Calculated properties

ZnSn3O4, sheet | r²SCAN (remark: doubtful) | CBM depth below vacuum: 2.66 eV
PdFe3N in Pm-3m, cubic | GGA-PBEsol | density of states N(E) averaged over approximately EF ± 0.2 eV: 0.891 states/eV per atom | spin polarization near the Fermi level: -57.58 % | G_VRH: 98.33 GPa | modulus of elasticity (Hill average): 256.2 GPa | stiffness matrix element C11: 369.0 GPa | stiffness matrix element C12: 140.5 GPa
NbWSi4 in Amm2 | PET-OMat-S (machine-learned potential) | lowest zone-center optical phonon frequency (negative if imaginary): 94.31 cm^-1
C15 V2Ta in Fd-3m, cubic, uniaxial strain ε = -0.8% along [111] | GGA-PBEsol | a: 7.049 Å | density: 10.73 g/cm3 | mean nearest-neighbor separation: 2.624 Å | minimum first-shell coordination distance d_min of Ta: 2.907 Å | longest Ta bond length in the first coordination shell: 3.059 Å | ⟨ε⊥⟩: 0.342 % [experiment: unstrained V2Ta (MgCu2 type, Fd-3m): a = 7.16 Å (neutron diffraction)]
Sn3Ge3N8 in R3, rhombohedral | PET-MAD-S 1.6 (machine-learned potential) | volume per atom: 13.2 Å³/atom
GeCSi10 in Cm, monoclinic | PET-MAD-S 1.6 (machine-learned potential) | lowest zone-center optical phonon frequency (negative if imaginary): 115.2 cm^-1
CuAgBrI in R3m | GGA-PBE | enthalpy of formation: -0.34 eV atom⁻¹
Ni4PdCo5 in P3m1, trigonal | GGA-PBE (remark: doubtful: it includes the strain energy of another functional's geometry) | enthalpy of formation: 0.06 eV atom⁻¹
rock-salt magnesium monosulfide in Fm-3m, cubic, biaxial ε∥ = +1.5%, (001) plane | GGA-PBE | volume per atom: 18.2 Å³/atom [experiment: unstrained MgS (Fm-3m): volume 17.61 Å³/atom (diffraction)]
CrNaSe2 in R-3m, rhombohedral | r²SCAN (remark: without LO-TO splitting) | highest optical phonon frequency at Γ: 278 cm^-1
marcasite-type osmium diphosphide, uniaxial strain ε = -2% along [100] | MACE-MPA-0 (machine-learned potential) | volume per atom: 14.7 Å³/atom [experiment: unstrained OsP2 (Pnnm): volume 14.45 Å³/atom (120 K, diffraction)]
Mn4CaO8 in R-3m, rhombohedral, (0001) in-plane biaxial strain of +1%, no out-of-plane cell relaxation | PW91 | density of states N(E) averaged over approximately EF ± 0.4 eV: 0.413 states/eV per atom | spin polarization near the Fermi level: -99.42 % | max. atomic spin moment ms: 2.379 Bohr magnetons